DFT results

| Formula | Symmetry | Case | Theory | Remark | Result | observed |
|---|---|---|---|---|---|---|
| SrFe₂P₄ | I4/mmm | neutral P-on-Fe antisite defect, 28-atom cell | HSE | - | density of states N(E) averaged over approximately E_F ± 0.4 eV 0.339 states/eV per atom | - |
| Au₅Ga₂Ge₂ | C2/m | Cd substituting for Ga, 1 in 6 | r²SCAN | - | substitutional energy -0.09 eV | - |
| BaPt₃ | R3̄m | (101̄0) facet, 3.9 Å film | HSE12s | - | WF 2.94 eV | - |
| Mg₂ZnN₂ | I4/mmm | (100) facet, 7.8 Å film | LDA | doubtful | WF 4.03 eV | - |
| Ti₃C₂As | P6₃/mmc | neutral C monovacancy, 48-atom cell | GGA-PBEsol | - | density of states N(E) averaged over approximately E_F ± 0.4 eV 0.456 states/eV per atom | - |
| paraelectric antimony sulfoiodide | - | P substituting for Sb, 1 in 8 | r²SCAN+D4 | - | substitutional energy 0.77 eV | - |
| Mg₃MoN₄ | C2/m | (001) facet, 12.1 Å film | AM05 | doubtful: it includes the strain energy of another functional's geometry | surface energy σ 1.13 J m⁻² | - |
| Zr4Zn2S | C2/m | (100) surface, 8.9 Å film | HSEsol | - | density of states N(E) averaged over approximately E_F ± 0.2 eV 0.816 states/eV per atom | - |
| Ti₄VN₄ | I4/m | - | GGA-PBEsol | - | bulk modulus B 256 GPa | - |
| chalcopyrite silver aluminum selenide | I4̄2d | P substituting for Se, 1 in 16 | r²SCAN+D4 | - | total magnetization of the cell 1 μB; maximum local spin moment 0.300 μB | - |
| NaCl-type cupric oxide | - | - | GGA-PBEsol | - | ν_VRH 0.408; polycrystalline longitudinal sound velocity 5.993 km s⁻¹; transverse elastic wave velocity in the polycrystal 2.359 km s⁻¹; Debye temperature from elastic constants 381.0 K | CuO (C2/c): Poisson's ratio 0.31 (polycrystal, measured elastic data extrapolated to full density), Debye temperature 390 K (calorimetric, low-temperature heat capacity) |
| ordered AgIn₀.₅Ga₀.₅Te₂ | I4̄2m | - | GGA-PBEsol | - | stiffness matrix element C44 21.55 GPa; ν_VRH 0.352; polycrystalline longitudinal sound velocity 3.345 km s⁻¹; transverse elastic wave velocity in the polycrystal 1.598 km s⁻¹; Debye temperature from elastic constants 169.6 K | - |
| CaHgO₂ | P6₃/mmc | - | rMS-RPBEl | - | calculated largest eigenvalue gap in the neighborhood of the Fermi level 2.774 eV; calculated ε(lowest unoccupied) − ε(highest occupied) 2.774 eV | - |
| BeZn₃Te₄ | I4̄2m | - | TM | - | calculated energy band gap 1.96 eV | - |
| TiAuIn | Cmcm | - | SevenNet-0 (machine-learned potential) | - | bulk modulus B 121 GPa | - |
| Ir₆Al₂B | - | slab model of the (111) surface, about 9 Å thick (on the ordered crystal's own axes), with Cd for the outermost Al | MS-PBEl | - | WF 5.12 eV | - |